Experiment gives HoNiSb (F-43m) a volume of 20.74 Å³/atom (diffraction). Within revPBE+D3, half-Heusler HoNiSb is found to have a volume of 20 Å³ per atom.
sulvanite (Cu₃VS₄) was studied in PBE+U (remark: without LO-TO splitting), where its highest zone-center phonon equals 436 cm⁻¹.
Ni₃₁Si₁₂ (P321, no. 150) was studied in BLYP, where its spin moment of Ni equals 0.00 μB.
Measurements on Ba2NiWO6 (Fm-3m) find a band gap of 3.2 eV (powder, UV-visible diffuse reflectance). double perovskite Ba₂NiWO₆ was studied in r²SCANh, where its computed band gap equals 4.2 eV.
In the lab, Ho (P63/mmc) shows a saturation moment per atom of 10.34 μB (low-temperature saturation magnetization). hcp Ho was studied in r²SCAN (remark: 4f moments left out), where its magnetic moment equals 0.6 μB per atom.
Pb₂MnO₄ (P-42₁c, no. 114) was studied in HSE06+D3, where its computed least direct gap equals 2.80 eV.
Li₃NiCoMnO₆ (C2, no. 5) was studied in r²SCAN+rVV10, where its spin moment of Ni equals 1.60 μB and its spin moment of Mn equals 2.53 μB.
When ZrIr (Pm-3m) is measured, a = 3.318 Å (B2). Within rev-vdW-DF2, ZrIr (Pm-3m, no. 221) is found to have a lattice constant a of 3.288 Å.
La₄Ni₃O₁₀ (Cmce, no. 64) was studied in PBE0, where its spin moment of Ni equals 1.46 μB.
When Ba5In4Te4S7 (Imm2) is measured, a = 4.376, b = 39.11, c = 7.345 Å (293 K, diffraction, on the paper's own axes). Within RPBE, Ba₅In₄Te₄S₇ (Imm2, no. 44) is found to have a lattice constant a of 4.474 Å, a lattice constant b of 40.705 Å and a lattice constant c of 7.608 Å.
When ZnO (P63mc) is measured, the bulk modulus is 141.1 GPa (zincite, adiabatic). ZnO was studied in DFT-LDA, where its bulk modulus equals 162 GPa.
Experimentally, Mo (Im-3m) has a = 3.147 Å (bcc, high-purity compact metal). Within optB88-vdW, Mo is found to have a lattice constant a of 3.161 Å.
AlB2-type CrB₂ (P6/mmm, no. 191) was studied in revPBE (remark: in its own antiferromagnetic order), where its magnetic moment equals 0.0 μB per atom.
Experimentally, Tl2SeO4 (Pnma) has a volume of 18.84 Å³/atom (291 K, diffraction). Within BLYP, Tl2SeO4 (Pnma) (remark: it relaxed far from the starting structure) is found to have a volume of 23 Å³ per atom.
Within HSE06+D3, ZrSeS (P3m1) is found to have a computed least direct gap of 1.92 eV.
Experiment gives LaOBr (P4/nmm) a band gap of 5.35 eV (powder, diffuse reflectance). LaOBr (P4/nmm) was studied in PBE0, where its computed band gap equals 6.2 eV.